Calculated properties

Task: estimate the GGA-PBEsol result for rhombohedral InK<sub>3</sub>F<sub>4</sub> in R3m.
Answer: atomic volume 19.5 Å³/atom

Task: estimate the DFT-LDA result for Bi2SSe2 in C2/m.
Answer: atomic volume 26.1 Å³/atom

Q: What does GGA-PBEsol give for monoclinic Ga<sub>2</sub>ZnPoTe<sub>3</sub> in Cm?
A: The atomic volume is 30.2 Å³/atom.

Q: What does HSE give for monoclinic Cd<sub>2</sub>BaRb<sub>2</sub>S<sub>4</sub> in C2/m?
A: The atomic volume is 31.4 Å³/atom.

Q: What does SevenNet-0+D3(BJ) (machine-learned potential) give for rhombohedral TbKS<sub>2</sub> in R-3m?
A: The atomic volume is 25.5 Å³/atom.
In experiments on it, the volume is 25.94 Å³/atom (295 K, diffraction).

Task: estimate the PET-OMat-S (machine-learned potential) result for hexagonal W<sub>2</sub>Ta in P6<sub>3</sub>/mmc.
Answer: atomic volume 17.6 Å³/atom

Q: What does r2SCAN+rVV10 give for trigonal Ga<sub>2</sub>Cu<sub>3</sub>NiHf<sub>2</sub> in P3m1?
A: The atomic volume is 14.5 Å³/atom.

Q: What does r²SCAN give for tetragonal InAgZr<sub>2</sub> in P4/mmm?
A: The atomic volume is 20.8 Å³/atom.

Q: What does PBEsol+D3 give for monoclinic Bi<sub>4</sub>Au<sub>3</sub>AgCs<sub>8</sub> in C2/m?
A: The atomic volume is 39.3 Å³/atom.

Task: estimate the GGA-PBEsol result for rhombohedral Ga<sub>2</sub>PdSr in R-3m.
Answer: atomic volume 22.1 Å³/atom

Q: What does r²SCAN give for orthorhombic CuCa<sub>2</sub>O<sub>3</sub> in Immm?
A: The atomic volume is 12.4 Å³/atom.
Experiment gives it a volume of 12.56 Å³/atom (diffraction).

Q: What does HSE give for tetragonal ordered CdSe<sub>0.6</sub>Te<sub>0.4</sub> in I-4m2?
A: The atomic volume is 31.4 Å³/atom.

Q: What does r2SCAN+rVV10 give for tetragonal HgPt in P4/mmm?
A: The atomic volume is 17.3 Å³/atom.
Measurements on HgPt (P4/mmm) find a volume of 16.88 Å³/atom (diffraction).

Q: What does GGA-PBEsol give for tetragonal NbLaNaKO<sub>5</sub> in P4/nmm?
A: The atomic volume is 15.2 Å³/atom.
In experiments on NbLaNaKO5 (P4/nmm), the volume is 15.55 Å³/atom (diffraction).

Q: What does GGA-PBEsol give for Sc2Ni2Pd2ZnCd in P-4m2?
A: The atomic volume is 15.1 Å³/atom.

Q: What does r2SCAN+D3(BJ) give for triclinic ScSe<sub>2</sub> in P-1?
A: The atomic volume is 25.1 Å³/atom.